Within HSE06, Y3ScAl4O12 in Pm is found to have a G_H of 124.7 GPa, a VRH Young's modulus of 313.5 GPa, an energy relative to the composition-weighted average of ScAlO3 and YAlO3 in their Pnma forms of 12.49 meV per atom, a polycrystalline Poisson's ratio ν (Hill average) of 0.257, a polycrystalline P-wave velocity of 8.635 km/s and a v_t (polycrystal) of 4.939 km/s.

Within r2SCAN, a neutral Ru vacancy in TaNbRu4Co2 in P4/mmm (32-atom cell, from the pure elements) is found to have a formation energy of 2.38 eV.

Within r2SCAN, MoPtNi2 in I4/mmm is found to have a volume per atom of 12.9 Å³ per atom.

Within SevenNet-0 (machine-learned potential), Li substituting for Au (12-fold site) in Au4AgCu2 in Pbam (1 in 16) is found to have a ΔE_sub of -0.97 eV.

CsZnAs in C2/m was studied in PBEsol, where its calculated E_gap equals 1.01 eV.

Within HSEsol, the (11-20) surface plane of Rb2NaIrCl6 in P-3m1 (t_film = 14.0 Å) is found to have an E_vac − E_CBM of 3.00 eV.

Within DSH, a neutral vacancy on the Te sublattice (next to 4 Hg) in MgCd3Hg2Te6 in P3m1 (36 atoms/cell) is found to have a calculated widest gap in the density of states around E_F of 1.009 eV and a calculated highest occupied to lowest unoccupied eigenvalue gap of 1.009 eV.

Measurements on IrO2 (P42/mnm) find a volume of 10.68 Å³/atom (diffraction). Within r2SCAN+rVV10, rutile iridium oxide is found to have a volume per atom of 10.5 Å³ per atom.

orthorhombic bismuth metasilicate in Cmc21 was studied in r2SCAN, where its harmonic mean of the directional hole effective masses equals 1.317 mₑ.

Within r2SCAN, Y6RuSb2 in P-62m is found to have an a of 8.223 Å and a lattice parameter c of 4.203 Å.

A neutral N vacancy in U2N2Te in P-3m1 (30-atom cell) was studied in PBEsol, where its mean outward relaxation of the nearest neighbours around the defect equals 0.072 Å and its maximum host-atom displacement equals 0.081 Å.

The (10-11) surface of Y2Hf2Ir3 in R-3m (11.7 Å film) was studied in r2SCAN, where its specific surface energy equals 1.94 J m⁻².

Within MACE-MPA-0 (machine-learned potential), a neutral vacancy on the N sublattice (site 1 of 4) in ordered In0.75Al0.25N in Pmn21 (32-site supercell, all Δμ = 0 relative to the elemental phases) is found to have a formation energy of 0.95 eV.

Within PBEsol, the (0 0 1) surface plane of YZr4N4 in I4/m (t_film = 4.5 Å) is found to have a specific surface energy of 1.59 J m⁻².

A P dopant on a C site in TaMo4CN4 in P3m1 (site fraction 1/4) was studied in r2SCAN, where its density of electronic states g(E) within roughly 0.4 eV on either side of the Fermi level equals 0.412 states/eV per atom.

Within rVV10, neutral antisite Te on the Se sublattice in ordered W0.75Mo0.25Se0.5Te1.5 in P-6m2 (36-site supercell, all Δμ = 0 relative to the elemental phases) is found to have a formation energy of 0.57 eV.

The (0 1 0) surface plane of Pb2HgS2I2 in C2/m (t_film = 4.4 Å) was studied in PBEsol, where its calculated lowest direct band-gap energy E_dir equals 2.318 eV.

The (0 0 1) surface plane of Au2Pd3Sn2 in C2/m (t_film = 6.5 Å) was studied in r2SCAN, where its specific surface energy equals 0.90 J m⁻².

The neutral N self-interstitial in defect wurtzite HC2N3 (48 atoms/cell) was studied in PBEsol, where its net spin magnetisation per cell equals 1 μB and its maximum local spin moment equals 0.250 μB.

Ti substituting for V in Ta2Nb3VC3 in P3m1 (1 in 4) was studied in r2SCAN, where its density of electronic states g(E) within roughly 0.4 eV on either side of the Fermi level equals 0.384 states/eV per atom.

A thin (110)-oriented layer of MgTiZn2 (~9 Å thick) was studied in HSE06, where its calculated E_gap equals 0.00 eV.

Within PBEsol, a neutral La interstitial in La3Te2S in P-3m1 (24-atom cell, from the pure elements) is found to have a formation energy of 3.71 eV.

The (1 1 0) surface plane of Y2PdGe in Amm2 (t_film = 11.5 Å) was studied in HSE12 (remark: doubtful: it includes the strain energy of another functional's geometry), where its specific surface energy equals 1.09 J m⁻².

SnPt2S6 in C2/m was studied in rev-vdW-DF2, where its volume per atom equals 20.6 Å³ per atom.

Within r2SCAN, Lu6In2O in Fm-3m is found to have a volume per atom of 23.2 Å³ per atom.

A neutral vacancy on the Sr sublattice in SrCaSi in F-43m (24 atoms/cell) was studied in r2SCAN, where its calculated widest gap in the density of states around E_F equals 0.528 eV and its calculated highest occupied to lowest unoccupied eigenvalue gap equals 0.000 eV.

Within PBEsol, a thin (010)-oriented layer of PtPd4Bi (slab thickness of about 8 Å, surface indexed in the ordered cell) is found to have a density of electronic states g(E) within roughly 0.2 eV on either side of the Fermi level of 0.968 states/eV per atom.

A neutral interstitial Li atom in Ba2ZnN2 in I4/mmm (25-site supercell, all Δμ = 0 relative to the elemental phases) was studied in PBEsol, where its formation energy equals 0.50 eV.

The (10-10) surface plane of NiAl5 in P-3m1 (t_film = 4.9 Å) was studied in LDA (remark: doubtful: it includes the strain energy of another functional's geometry), where its specific surface energy equals 1.18 J m⁻².

Within PBEsol, ordered Zr0.8Ti0.2O in C2/m is found to have a volume per atom of 12.6 Å³ per atom.

Within LDA, the (11-20) surface plane of ordered In0.2Ga0.8P in R3m (t_film = 3.9 Å) is found to have an E_vac − E_VBM of 5.57 eV.

The (11-20) surface plane of InMnGaF6 in P312 (t_film = 5.4 Å) was studied in r2SCAN+rVV10 (remark: doubtful: it includes the strain energy of another functional's geometry), where its specific surface energy equals 0.32 J m⁻².